Relaxed structures from a DFT study of cubic SrTiO3 (Pm-3m) with Sn on 12.5% of the Ti sites (2.1×10²¹ cm⁻³); periodic array of neutral dopants, at the undoped r2SCAN lattice

They can include metastable forms, forms that only their symmetry keeps from distorting, and reference structures, such as a clean host or a free molecule. Many lattices were held, and may come from another functional.

A doped cell (SnSr8Ti7O24), relaxed in r2SCAN on the undoped crystal's lattice:
{"group": "Pm-3m", "cell": {"a": 7.813}, "sites": [["O", "6e", 0, 0, 0.2566], ["O", "6f", 0.2506, 0.5, 0.5], ["O", "12h", 0, 0.2509, 0.5], ["Sn", "1a", 0, 0, 0], ["Sr", "8g", 0.2523, 0.2523, 0.2523], ["Ti", "1b", 0.5, 0.5, 0.5], ["Ti", "3c", 0, 0.5, 0.5], ["Ti", "3d", 0, 0, 0.5]]}
